formula	space group	system	expt.	theory	remark	result
Zr3TaSe8	P2/m	-	-	r2SCAN+D3(BJ)	doubtful: the average over energy may be far from the value at the Fermi level itself, and can even change the other way	average DOS within approximately ±0.4 eV of the Fermi level 0.268 states/eV per atom
BaFe₂P₂I₂	Immm, #71	non-spin-polarized	-	LDA	-	average DOS within approximately ±0.4 eV of the Fermi level 0.869 states/eV per atom
FeGe₂	Fmmm, #69	strained +4.5% in shear between [100] and [001]	unstrained FeGe2 (tetragonal Al2Cu type, I4/mcm): ordered moment 1.2 μB (for Fe)	r2SCAN	-	average DOS within approximately ±0.4 eV of the Fermi level 0.308 states/eV per atom; maximum spin magnetic moment on a single atom 1.847 μ_B
CoAl	R3̄m, #166	non-spin-polarized	-	PBEsol	-	average DOS within approximately ±0.4 eV of the Fermi level 1.044 states/eV per atom; energy difference ΔE relative to the calculation started from ferromagnetic (FM) order 9.41 meV per Co atom
CoNi₇Si₃Ge	Pm, #6	+2.4% [001] uniaxial strain	-	RPBE	-	average DOS within approximately ±0.4 eV of the Fermi level 0.457 states/eV per atom
Si8C7Ge	Pm	+2.4% uniaxial strain along [001]	-	r2SCAN	-	average DOS within approximately ±0.4 eV of the Fermi level 0.068 states/eV per atom; elastic strain energy 8.081 meV per atom; uniaxial tensile stress (negative in compression) 9.326 GPa
Ta₃Nb₄N₇	I4/mmm, #139	ε_biax = -3% in the (001) plane	-	PBE	-	average DOS within approximately ±0.4 eV of the Fermi level 0.446 states/eV per atom; elastic strain energy 45.29 meV per atom; average in-plane normal stress (+ tensile, − compressive) -21.58 GPa
Ce	P6₃/mmc, #194	-	-	LDA	-	average DOS within approximately ±0.4 eV of the Fermi level 2.688 states/eV per atom; E − E_fcc 70.16 meV per atom
Sn₄S₂Se₃Te₃	P3m1, #156	-	-	PBE+D3(BJ)	-	average DOS within approximately ±0.4 eV of the Fermi level 0.315 states/eV per atom
Nb₆WC₂O₅	P3m1, #156	-	-	revTPSS	-	average DOS within approximately ±0.4 eV of the Fermi level 0.321 states/eV per atom
Hf₃Co₂Si₃	Cmcm, #63	ε_biax = +2% in the (001) plane	-	PBE	-	average DOS within approximately ±0.4 eV of the Fermi level 0.722 states/eV per atom; average in-plane normal stress (+ tensile, − compressive) 6.533 GPa
W₂MoReS₈	Pm, #6	-	-	r2SCAN+rVV10	-	average DOS within approximately ±0.4 eV of the Fermi level 0.285 states/eV per atom
Hf₈C₅	R3̄m, #166	-	-	PBE	-	average DOS within approximately ±0.4 eV of the Fermi level 0.399 states/eV per atom
Ba₃SrZr₂Nb₂O₁₂	I4mm, #107	+0.5% [001] uniaxial strain	-	PBEsol	-	average DOS within approximately ±0.4 eV of the Fermi level 0.199 states/eV per atom; elastic strain energy 0.326 meV per atom; uniaxial tensile stress (negative in compression) 1.462 GPa
TaWMo₂Se₈	Pmm2, #25	-	-	r2SCAN	-	average DOS within approximately ±0.4 eV of the Fermi level 0.226 states/eV per atom
SiMo₄Ge₇	Pm, #6	ε_biax = +3% in the (001) plane	-	PBEsol	-	average DOS within approximately ±0.4 eV of the Fermi level 0.165 states/eV per atom; elastic strain energy 28.66 meV per atom; average in-plane normal stress (+ tensile, − compressive) 9.598 GPa